LiGaS2 (P-4m2) by r²SCAN+rVV10 => bulk modulus 54 GPa
CsTiTaO5 (Pnma, No. 62) by r2SCAN => density 5.91 g/cm³, energy above competing phases -5 meV/atom, cohesive energy 6.50 eV/atom
Ti3TaN4 (Pm-3m, No. 221) by r²SCAN+rVV10 => shear modulus 199 GPa, Young's modulus 493 GPa
SmPd2Al3 (P6/mmm) by r2SCAN (remark: 4f moments left out) => magnetic moment 0.00 μB/atom [observed: saturation moment per atom 0.02667 μB (single crystal, 1.9 K, SQUID magnetometry)]
Gd8RhTa7O32 (P1, No. 1) by r2SCAN => volume 12.8 Å³/atom
rock-salt zirconium monophosphide, H interstitial by r²SCAN+rVV10 => binding energy of one added H atom -1.23 eV, volume that one added H atom takes up 2.9 Å³, change of the cell's net moment with one H atom added 0.00 μB
Ga2ThI6 (P21/c, No. 14) by r²SCAN+rVV10 => volume 40.4 Å³/atom
LiGe10MoTe8Se4 (P3m1, No. 156) by r²SCAN+rVV10 => volume 25.2 Å³/atom